Simulation summary

LDA gives polar orthorhombic (Pca21) Hf0.5Zr0.5O2 with Er on 6.25% of the cation sites and compensating vacancies on 1.56% of the O sites ((001) film at +2% biaxial strain, one quasi-random Hf15Zr15Er2O63 cell) (remark: not checked against measurements) an a-axis length of 5.310 Å, a b-axis lattice constant of 5.111 Å and a c of 4.973 Å.
r²SCAN gives Hf2Pd [No. 139] a unit cell dimension a of 3.268 Å and a lattice constant c of 10.825 Å. In experiments on Hf2Pd (I4/mmm), a = 3.251, c = 11.061 Å (X-ray powder diffraction).
r²SCAN gives Hf2Al3 [Fdd2] (axes c < a < b) a unit cell dimension a of 9.493 Å, a cell length b of 13.765 Å and a lattice constant c of 5.496 Å. In the lab, it shows a = 9.529, b = 13.763, c = 5.522 Å (on the paper's own axes).
r2SCAN+rVV10 predicts that layered hexagonal (held flat) Al0.75Sc0.25N with Y on 4.17% of the cation sites (stress-free, one quasi-random Al34Sc12Y2N48 cell) (remark: not checked against measurements) has an a-axis length of 3.421 Å and a c of 4.308 Å.
r²SCAN gives a random zinc-blende Cd0.75Mg0.25Te alloy a cell parameter a of 6.534 Å, a mean nearest-neighbour Cd-Te distance of 2.839 Å and a mean nearest-neighbour Mg-Te distance of 2.800 Å.
r²SCAN gives HfIr3B4 [No. 176] a unit cell dimension a of 7.577 Å and a lattice constant c of 3.510 Å. When it is measured, a = 7.548, c = 3.487 Å (diffraction).
GGA-PBEsol gives titanium-doped Hf0.5Zr0.5O2 in the polar Pca2_1 phase, Ti on 3.12% of cation sites (stress-free, one quasi-random Zr16Hf15TiO64 cell) (remark: not checked against measurements) an a-axis length of 5.238 Å, a b-axis lattice constant of 5.025 Å and a c of 5.049 Å.
GGA-PBEsol gives layered hexagonal (held flat) AlN with compensating vacancies on 4.17% of the cation sites and compensating vacancies on 4.17% of the N sites (stress-free, Al46N46 cell) an a-axis length of 3.309 Å and a c of 4.149 Å.
r2SCAN+rVV10 gives La,Ge-codoped polar orthorhombic (Pca2_1) HfO2 with La on 12.5% and Ge on 6.25% of the cation sites and compensating vacancies on 3.12% of the O sites (stress-free, one quasi-random Hf26La4Ge2O62 cell) (remark: not checked against measurements; the polar phase is strongly distorted) an a-axis length of 5.310 Å, a b-axis lattice constant of 5.114 Å and a c of 5.097 Å.
r2SCAN+rVV10 predicts that layered hexagonal (held flat) AlN with Sc on 20.8% of the cation sites (stress-free, one quasi-random Al38Sc10N48 cell) has an a-axis length of 3.375 Å and a c of 4.235 Å.
GGA-PBEsol gives layered hexagonal AlN (layers constrained to be planar) with 50% of the cations replaced by Sc atoms that fill adjacent basal planes one after another (stress-free, Al24Sc24N48 cell) an a-axis length of 3.552 Å and a c of 4.231 Å.
HSE gives polar o-HfO2 with 9.38% of the cations replaced by Zn and 4.69% of the O sites left vacant as compensation (stress-free, one quasi-random Hf29Zn3O61 cell) (remark: not checked against measurements) an a-axis length of 5.204 Å, a b-axis lattice constant of 5.036 Å and a c of 5.069 Å.
r2SCAN+rVV10 gives calcium- and tantalum-codoped wurtzite GaN, with 25% and 12.5% of cation sites occupied, respectively (stress-free, one quasi-random Ga30Ca12Ta6N48 cell) (remark: not checked against measurements) an a-axis length of 3.354 Å and a c of 5.404 Å.
r²SCAN gives polar o-ZrO2 with 12.5% of the cations replaced by Gd and 3.12% of the O sites left vacant as compensation (stress-free, one quasi-random Zr28Gd4O62 cell) (remark: not checked against measurements; a more distorted form of the stress-free polar phase is lower) an a-axis length of 5.309 Å, a b-axis lattice constant of 5.122 Å and a c of 5.179 Å.
r²SCAN predicts that wurtzite AlN with Er on 4.17% of the cation sites (stress-free, one quasi-random Al46Er2N48 cell) (remark: not checked against measurements) has an a-axis length of 3.135 Å and a c of 5.008 Å.
GGA-PBEsol predicts that rock salt AlN with Zn on 25% of the cation sites and Hf on 25% of the cation sites (stress-free, one quasi-random Al24Zn12Hf12N48 cell) (remark: not checked against measurements) has an a-axis length of 4.274 Å.